Crystal, Symmetry, Case, Theory, Remark, Result, experiment
CoNi3Si8, Pmmm, "neutral Co-on-Si antisite (next to 2 Co, 2 Ni and 6 Si), 24-atom cell", GGA-PBE, -, mean outward relaxation of the nearest neighbours around the defect -0.016 Å; maximum atomic displacement in the host lattice 0.151 Å, -
(010) AgCu2Sn surface, P2_1/m, 4.3 Å thick film, r²SCAN, doubtful: it includes the strain energy of another functional's geometry, surface energy 0.77 J/m^2, -
MgGeNSb, P3m1, "neutral N_i, 36-atom supercell", LDA, -, DOS within ~0.4 eV of E_F 0.108 states/eV per atom, -
TaMo, Cmmm, -, GGA-PBE, -, DOS within ~0.4 eV of E_F 0.734 states/eV per atom, -
BaSrHf2O6, Fm-3m, -, GGA-PBE, doubtful, harmonic mean of the directional hole effective masses 1.261 m0, -
(110) ScTaFe surface, Fmmm, 9.0 Å thick film, GGA-PBEsol, doubtful, DOS within ~0.2 eV of E_F 1.341 states/eV per atom, -
AlInAsSb, Pmm2, -, PET-OMAD-S+D3(BJ) (machine-learned potential), -, V/N 27.5 Å3/atom, -
SnSiC2, P6_3mc, -, GGA-PBE, -, V/N 13.4 Å3/atom, -
LaB6, Pm-3m, "(110) surface, 11.7 Å film", LDA, -, work function φ 5.09 eV, "work function = 2.84 eV (single crystal, (110) face, 300 K, field-emission retarding potential)"
CsLuS2, R-3m, "(11-20) surface, 4.0 Å film", PET-OMAD-S (machine-learned potential), -, surface energy 0.29 J/m^2, -
LaYAl2O6, R32, "Cd_Al, substitution level 1/8", GGA-PBEsol, -, substitutional energy 8.33 eV, -
TaNb2N3, P-6m2, "neutral N interstitial, 24-atom cell, from the pure elements", r²SCAN, -, E_f 5.27 eV, -
(11-20) Ca2Y2CAs2 surface, P-6m2, 4.2 Å thick film, PET-OMat-S (machine-learned potential), -, surface energy 0.58 J/m^2, -
BiSbS2I2, Pmn2_1, "two-dimensional crystal, layer count 1", HSE, -, computed min. direct gap 2.407 eV, -
WMoS2Se2, Cm, "two-dimensional crystal, layer count 1", PBE+D3(BJ), -, ionization energy 5.45 eV, -
NbWSSe3, P3m1, "neutral W-on-Se antisite (site 2 of 3), 24-atom cell", rev-vdW-DF2, -, mean outward relaxation of the nearest neighbours around the defect -0.184 Å; maximum atomic displacement in the host lattice 0.207 Å, -
fergusonite YNbO4, C2/c, "Ti_Nb, substitution level 1/4", PET-OMat-S (machine-learned potential), -, substitutional energy 1.11 eV, -
TaNbP2, Cm, "neutral Ta_i, relative to the pure elements, supercell of 24 atoms", GGA-PBE, doubtful: it includes the strain energy of another functional's geometry, E_f 6.70 eV, -
Cd3HgS4, P3m1, "neutral Cd vacancy (site 2 of 3), 32-atom cell", PBE+D3, "doubtful: the moment doesn't fit the electron count, so bands are partly filled on this k-mesh", cell spin magnetic moment 0.883 μB; max. atomic spin moment m_s 0.180 μB, -
AgCuIn6, C2/m, -, GGA-PBE, -, enthalpy of formation 0.05 eV/atom, -
MnFePtCo, P4mm, -, LDA, -, DOS within ~0.2 eV of E_F 0.875 states/eV per atom; ⟨v_F⟩ 2.510 10⁵ m/s; spin polarisation near the Fermi level -47.08 %; max. atomic spin moment m_s 3.396 μB, -
(11-20) RhCo surface, R-3m, 6.5 Å thick film, GGA-PBEsol, -, work function φ 4.55 eV, -
InAlS2O, C2, -, GGA-PBEsol, -, computed E_gap 0.26 eV, -
Cu3SbSe4, I-42m, "(100) surface, 11.5 Å film", r²SCAN, -, work function φ 5.14 eV, -